* NbGeO4 (Cmmm), +1% biaxial strain in the (001) plane: r2SCAN lattice parameter a 6.612 Å, b-axis length 6.722 Å, c lattice constant 2.886 Å, ρ<sub>calc</sub> 5.944 g/cc, ⟨d<sub>NN</sub>⟩ 1.926 Å, shortest Nb–X distance (X in the first shell) 2.038 Å
* monoclinic AgLuSSe (C2/m): PBEsol mean distance between the silver site and the 5 closest atoms 2.662 Å
* rhombohedral graphite (C) (R-3m), at 8 GPa: vdW-DF-cx volume per atom 8 A^3/atom; vs experiment: C (R-3m) at ambient pressure: volume 8.74 Å³/atom (diffraction)
* rhombohedral O<sub>12</sub>Sc<sub>6</sub>W (R-3), at a pressure of 3 GPa: M11 computed lowest direct band-gap energy E<sub>dir</sub> 10.35 eV
* rhombohedral In<sub>2</sub>Se<sub>6</sub>Zn<sub>3</sub> (R3), uniaxial strain ∥ [11-20]: +2.25%: PBEsol+D3(BJ) computed lowest direct band-gap energy E<sub>dir</sub> 0.811 eV
* tetragonal CCr<sub>2</sub>PtW (P4/mmm), under biaxial strain of +1% in the (001) plane: r2SCAN ε<sub>⊥</sub> (normal to the (001) plane) -0.270 %
* trigonal ordered SnS<sub>1.25</sub>Se<sub>0.5</sub>Te<sub>0.25</sub> (P3m1): r2SCAN+D3(BJ) electronic density of states near the Fermi level (within about 0.4 eV) 0.139 states/eV per atom
* hemusite (Cu<sub>6</sub>MoS<sub>8</sub>Sn): HSE06 volume per atom 20 A^3/atom
* orthorhombic ordered Cd<sub>0.75</sub>Hg<sub>0.25</sub>Se<sub>0.5</sub>Te<sub>0.5</sub> (Amm2): HSE06 lattice parameter a 4.505 Å, b-axis length 9.003 Å, c lattice constant 12.69 Å, ρ<sub>calc</sub> 6.136 g/cc, ⟨d<sub>NN</sub>⟩ 2.721 Å
* H3PSe4 (Cm): GLLB-SC reciprocal of the direction-averaged inverse hole effective mass 1.343 m0
* Ga2AlPSe3 (Cm): LAK computed lowest direct band-gap energy E<sub>dir</sub> 1.427 eV
* monoclinic Co<sub>7</sub>Fe<sub>2</sub>Pt<sub>3</sub> (C2/m): r2SCAN+rVV10 volume per atom 12 A^3/atom
* trigonal GePb<sub>11</sub> (P31m): PBEsol heat of formation 0.3 eV atom⁻¹
* tetragonal CGa<sub>2</sub>S (P-4m2): PET-OMat-S (machine-learned potential) c<sub>44</sub> 68.52 GPa, ν (Hill average) 0.234, longitudinal wave velocity of the polycrystalline aggregate 6.234 km s⁻¹, v<sub>t</sub> (polycrystal) 3.672 km s⁻¹, Θ<sub>D</sub> (elastic) 478.6 K
* KNaTa2O6 (Amm2): PBEsol (remark: doubtful) electron effective mass m* 0.39 m0
* monoclinic ordered Sr<sub>0.5</sub>Ca<sub>0.5</sub>O<sub>2</sub> (C2/m): HSE06 computed lowest direct band-gap energy E<sub>dir</sub> 4.391 eV
* orthorhombic CoNiSi<sub>4</sub> (Pmmn), under biaxial strain of +3% in the (100) plane: r2SCAN (remark: doubtful) strain energy per atom 21.93 meV/atom
* monoclinic C<sub>8</sub>H<sub>7</sub>NO<sub>2</sub> (P2<sub>1</sub>), at a pressure of 0.5 GPa: r2SCAN+D3(BJ) dilatation ΔV/V -5.866 %
* Ca2PbBr6 (P-31m): PBEsol+D3(BJ) electron effective mass m* 1.37 m0
* cubic CoFeHfIn (F-43m): PBEsol frequency of the lowest Γ-point optical mode (negative values denote imaginary frequencies) 171.3 1/cm
* hexagonal InIr<sub>2</sub>Y (P6<sub>3</sub>/mmc), uniaxial strain ∥ [1-100]: +3%: PBEsol strain energy per atom 4.449 meV/atom, uniaxial stress (tension positive) 2.318 GPa
* monoclinic AgAuGeO<sub>2</sub> (C2/c): r2SCAN (remark: doubtful) reciprocal of the direction-averaged inverse hole effective mass 0.471 m0
* trigonal Mo<sub>2</sub>S<sub>8</sub>Zr (P-3m1): LDA volume per atom 23 A^3/atom
* trigonal ordered CuGa<sub>0.5</sub>Al<sub>0.5</sub>O<sub>2</sub> (P-3m1), +1.6% equibiaxial strain in (0001), other strain components zero: r2SCAN (remark: doubtful: two programs disagree under PBEsol) reciprocal of the direction-averaged inverse hole effective mass 3.987 m0
* triclinic ordered Ba<sub>0.5</sub>Sr<sub>0.5</sub>In<sub>2</sub>O<sub>4</sub> (P1): PBEsol heat of formation -1.9 eV atom⁻¹
* triclinic AlAs<sub>4</sub>BGa<sub>6</sub>N<sub>4</sub> (P1): r2SCAN largest Al–ligand distance in the first coordination shell 1.857 Å
* Ta2W3Mo2 (R-3m): EAM (force field) (remark: without LO-TO splitting) maximum zone-center phonon frequency (no LO-TO splitting) 231 1/cm
* triclinic C<sub>9</sub>H<sub>5</sub>N (P-1): PBEsol+D3(BJ) computed lowest direct band-gap energy E<sub>dir</sub> 2.927 eV
* InGaTeS (R3m), Cm order with 100% unlike pairs: rev-vdW-DF2 electron effective mass m* 0.12 m0
* Sn4Si9C (Cm), -0.8% uniaxial strain along [001]: BEEF-vdW volume per atom 22 A^3/atom
* monoclinic C<sub>26</sub>H<sub>8</sub>F<sub>4</sub>N<sub>4</sub>S<sub>2</sub> (P2<sub>1</sub>/c), at a pressure of 0.5 GPa: HSE06+D3 (remark: doubtful) electron effective mass m* 1.89 m0
* tetragonal GePbPt<sub>5</sub> (P4/mmm): PET-OMAD-S (machine-learned potential) bulk modulus B<sub>0</sub> 190 GPa